DFT results

Within DFT (r2SCAN), tetragonal CuAgMnSbS₄ [I4̄] is found to have a mass density of 4.438 g cm⁻³, an average nearest-neighbor distance ⟨d_NN⟩ of 2.365 Å, an a of 5.685 Å, a c of 11.03 Å, a mean interatomic distance between copper and its 4 nearest neighbouring atoms of 2.287 Å and a mean interatomic distance between silver and its 4 nearest neighbouring atoms of 2.543 Å. LaAu2ZnSi2 [P-3m1] was studied in DFT (r2SCAN), where its mass density equals 9.419 g cm⁻³, its average nearest-neighbor distance ⟨d_NN⟩ equals 2.654 Å, its a equals 4.270 Å, its c equals 7.306 Å and its Si-site bond length averaged over the 10 nearest neighbours equals 2.891 Å. Within DFT (r2SCAN), tetragonal Y₃Ir₂Cu [P4/mmm] is found to have a mass density of 9.759 g cm⁻³, an average nearest-neighbor distance ⟨d_NN⟩ of 2.957 Å, an a of 3.397 Å, a c of 10.54 Å and a Cu-site bond length averaged over the 14 nearest neighbours of 3.195 Å. monoclinic Y₂TeSeF₂ [C2/m] was studied in DFT (r2SCAN), where its mass density equals 5.127 g cm⁻³, its average nearest-neighbor distance ⟨d_NN⟩ equals 2.635 Å, its a equals 18.96 Å, its lattice constant b equals 4.099 Å, its c equals 7.107 Å and its β (conventional cell) equals 97.74 °. Within DFT (r2SCAN), rhombohedral Na₂SrPbI₆ [R3] is found to have a mass density of 4.351 g cm⁻³, an average nearest-neighbor distance ⟨d_NN⟩ of 3.195 Å, an a of 8.108 Å, a c of 22.17 Å and a Pb-site bond length averaged over the 6 nearest neighbours of 3.253 Å. rhombohedral CaAgSI [R3̄m] was studied in HSE06+D3, where its mass density equals 4.612 g cm⁻³, its average nearest-neighbor distance ⟨d_NN⟩ equals 2.819 Å, its a equals 4.258 Å, its c equals 42.22 Å and its S-site bond length averaged over the 7 nearest neighbours equals 2.752 Å. Within r2SCAN+rVV10, monoclinic NiC₂N₂SeS [Cm] is found to have a mass density of 3.196 g cm⁻³, an average nearest-neighbor distance ⟨d_NN⟩ of 1.432 Å, an a of 10.51 Å, a lattice constant b of 3.689 Å, a c of 6.097 Å and a β (conventional cell) of 102.9 °. Within DFT (r2SCAN), cubic antiperovskite Sr3SiO [Pm-3m] is found to have a mass density of 3.992 g cm⁻³, an average nearest-neighbor distance ⟨d_NN⟩ of 2.726 Å, an a of 5.035 Å and a Si-site bond length averaged over the 12 nearest neighbours of 3.561 Å. Within DFT (r2SCAN), tetragonal Nb₂Si [I4/mcm] is found to have a mass density of 7.263 g cm⁻³, an average nearest-neighbor distance ⟨d_NN⟩ of 2.614 Å, an a of 6.185 Å, a c of 5.114 Å and a Nb-site bond length averaged over the 15 nearest neighbours of 3.034 Å. Ca4Zn [I4/m] was studied in DFT (r2SCAN), where its mass density equals 2.124 g cm⁻³, its average nearest-neighbor distance ⟨d_NN⟩ equals 3.190 Å, its a equals 9.635 Å, its c equals 3.801 Å and its Ca-site bond length averaged over the 2 nearest neighbours equals 3.190 Å. CrCo2Al [Fm-3m] (+2% biaxial strain in the (001) plane) was studied in DFT (r2SCAN), where its mass density equals 7.061 g cm⁻³, its average nearest-neighbor distance ⟨d_NN⟩ equals 2.469 Å, its shortest bond length from Co to its first coordination sphere equals 2.469 Å, its d_max from Co to its first coordination shell equals 2.469 Å and its out-of-plane strain normal to (001) equals -2.124 %. Within DFT (r2SCAN), tetragonal KNa₂SbO₄ [I4̄2m] is found to have a mass density of 3.481 g cm⁻³, an average nearest-neighbor distance ⟨d_NN⟩ of 2.105 Å, an a of 5.888 Å, a c of 7.452 Å and a Sb-site bond length averaged over the 4 nearest neighbours of 1.893 Å. tetragonal Cd₃SeTe₂ [I4̄m2] was studied in DFT (PBEsol), where its mass density equals 5.780 g cm⁻³, its average nearest-neighbor distance ⟨d_NN⟩ equals 2.734 Å, its a equals 4.508 Å, its c equals 18.99 Å and its Cd-site bond length averaged over the 4 nearest neighbours equals 2.755 Å. In the lab, PdTe (kotulskite, nickeline type, P63/mmc) shows a density of 9.18 g/cm³. Within r2SCAN+rVV10, rhombohedral PdTe (palladium monotelluride) [R3̄m] is found to have a mass density of 8.588 g cm⁻³, an average nearest-neighbor distance ⟨d_NN⟩ of 2.612 Å, an a of 4.003 Å, a c of 19.57 Å and a Pd-site bond length averaged over the 6 nearest neighbours of 2.653 Å. Within DFT (r2SCAN), cubic HfFeIrIn [F4̄3m] ((110)-plane biaxial strain: +2.4%) is found to have a mass density of 13.67 g cm⁻³, an average nearest-neighbor distance ⟨d_NN⟩ of 2.733 Å, a shortest bond length from Fe to its first coordination sphere of 2.729 Å, a d_max from Fe to its first coordination shell of 2.821 Å and an out-of-plane strain normal to (110) of -1.686 %. Ag2In2SeSTe2 [P1] was studied in hybrid DFT (HSE06), where its mass density equals 5.594 g cm⁻³, its average nearest-neighbor distance ⟨d_NN⟩ equals 2.607 Å, its a equals 6.267 Å, its lattice constant b equals 6.304 Å, its c equals 7.464 Å and its mean interatomic distance between sulfur and its 4 nearest neighbouring atoms equals 2.540 Å. Mg2CuSn [P4/mmm] was studied in DFT (r2SCAN), where its mass density equals 4.973 g cm⁻³, its average nearest-neighbor distance ⟨d_NN⟩ equals 2.839 Å, its a equals 3.227 Å, its c equals 7.403 Å and its Cu-site bond length averaged over the 8 nearest neighbours equals 2.728 Å. trigonal H₂AsPZrO₆ [P3] was studied in r2SCAN+D3(BJ), where its mass density equals 3.490 g cm⁻³, its average nearest-neighbor distance ⟨d_NN⟩ equals 1.583 Å, its a equals 5.393 Å, its mean interatomic distance between phosphorus and its 4 nearest neighbouring atoms equals 1.494 Å and its mean interatomic distance between arsenic and its 4 nearest neighbouring atoms equals 1.627 Å. Within DFT (PBEsol), triclinic SrAu₂SiS₃Se [P1] is found to have a mass density of 6.067 g cm⁻³, an average nearest-neighbor distance ⟨d_NN⟩ of 2.319 Å, an a of 6.203 Å, a lattice constant b of 6.237 Å, a c of 6.357 Å and an Au-site bond length averaged over the 5 nearest neighbours of 2.756 Å. monoclinic ZrSnSe₂Te₂ [P2/m] was studied in r2SCAN+rVV10, where its mass density equals 5.812 g cm⁻³, its average nearest-neighbor distance ⟨d_NN⟩ equals 2.786 Å, its a equals 6.550 Å, its lattice constant b equals 3.872 Å, its c equals 7.036 Å and its β (conventional cell) equals 94.13 °. In the lab, CaSi2 (R-3m) shows a density of 2.399 g/cm³ (X-ray). Within DFT (r2SCAN), AlB2-type calcium disilicide is found to have a mass density of 2.623 g cm⁻³, an average nearest-neighbor distance ⟨d_NN⟩ of 2.613 Å, an a of 4.038 Å, a c of 4.315 Å and a Ca-site bond length averaged over the 12 nearest neighbours of 3.176 Å. monoclinic Ta₉Sn₂Pb [C2/m] was studied in DFT (PBEsol), where its mass density equals 15.63 g cm⁻³, its average nearest-neighbor distance ⟨d_NN⟩ equals 2.876 Å, its a equals 9.779 Å, its lattice constant b equals 6.207 Å, its c equals 7.385 Å and its β (conventional cell) equals 100.8 °. As measured, CdAu (Pmma) has a = 4.766, b = 3.151, c = 4.859 Å (on the paper's own axes). As measured, CdAu (trigonal, P31m) has a density of 14.02 g/cm³ (298 K, X-ray density, X-ray diffraction). Within DFT (r2SCAN), B19 CdAu is found to have a mass density of 13.68 g cm⁻³, an average nearest-neighbor distance ⟨d_NN⟩ of 2.918 Å, an a of 4.802 Å, a lattice constant b of 3.134 Å, a c of 4.992 Å and a Cd-site bond length averaged over the 12 nearest neighbours of 2.996 Å. Within DFT (r2SCAN), monoclinic Cd₂MgSeTe₂ [Cm] is found to have a mass density of 4.986 g cm⁻³, an average nearest-neighbor distance ⟨d_NN⟩ of 2.681 Å, an a of 14.93 Å, a lattice constant b of 4.520 Å, a c of 6.355 Å and a β (conventional cell) of 115.0 °. Within DFT (r2SCAN), monoclinic Sc₆AsP₂S₃ [C2/m] is found to have a mass density of 3.743 g cm⁻³, an average nearest-neighbor distance ⟨d_NN⟩ of 2.620 Å, an a of 6.484 Å, a lattice constant b of 11.23 Å, a c of 6.496 Å and a β (conventional cell) of 109.4 °. Within DFT (r2SCAN), orthorhombic Zn₂HgTe₃ [I2₁2₁2₁] is found to have a mass density of 7.129 g cm⁻³, an average nearest-neighbor distance ⟨d_NN⟩ of 2.721 Å, an a of 4.448 Å, a lattice constant b of 7.528 Å, a c of 19.87 Å and a mean interatomic distance between zinc and its 4 nearest neighbouring atoms of 2.707 Å. Experiment gives FeAl (Pm-3m) a density of 5.56 g/cm³. orthorhombic FeAl (iron monoaluminide) [Cmcm] was studied in DFT (r2SCAN), where its mass density equals 5.287 g cm⁻³, its average nearest-neighbor distance ⟨d_NN⟩ equals 2.430 Å, its a equals 2.636 Å, its lattice constant b equals 9.310 Å, its c equals 4.240 Å and its Al-site bond length averaged over the 2 nearest neighbours equals 2.496 Å. LaRhNiGa2 [I-4m2] was studied in DFT (r2SCAN), where its mass density equals 8.019 g cm⁻³, its average nearest-neighbor distance ⟨d_NN⟩ equals 2.593 Å, its a equals 4.162 Å, its c equals 10.52 Å and its La-site bond length averaged over the 16 nearest neighbours equals 3.301 Å. orthorhombic BeCu₂Br₂Cl₂ [Fmm2] was studied in DFT (r2SCAN), where its mass density equals 3.974 g cm⁻³, its average nearest-neighbor distance ⟨d_NN⟩ equals 2.163 Å, its a equals 7.692 Å, its lattice constant b equals 7.943 Å, its c equals 10.03 Å and its mean interatomic distance between chlorine and its 3 nearest neighbouring atoms equals 2.227 Å. hexagonal Nb₄WC₂N₃ [P6̄m2] was studied in DFT (r2SCAN), where its mass density equals 9.480 g cm⁻³, its average nearest-neighbor distance ⟨d_NN⟩ equals 2.218 Å, its a equals 2.963 Å, its c equals 14.32 Å and its W-site bond length averaged over the 6 nearest neighbours equals 2.198 Å. Within DFT (r2SCAN), monoclinic Tl₂PdHgBr₆ [C2/m] is found to have a mass density of 5.965 g cm⁻³, an average nearest-neighbor distance ⟨d_NN⟩ of 2.626 Å, an a of 12.05 Å, a lattice constant b of 7.320 Å, a c of 8.453 Å and a β (conventional cell) of 116.8 °. Hf2Ti4C3N [C2] was studied in DFT (r2SCAN), where its mass density equals 7.672 g cm⁻³, its average nearest-neighbor distance ⟨d_NN⟩ equals 2.138 Å, its a equals 5.283 Å, its lattice constant b equals 9.683 Å, its c equals 5.282 Å and its β (conventional cell) equals 106.5 °.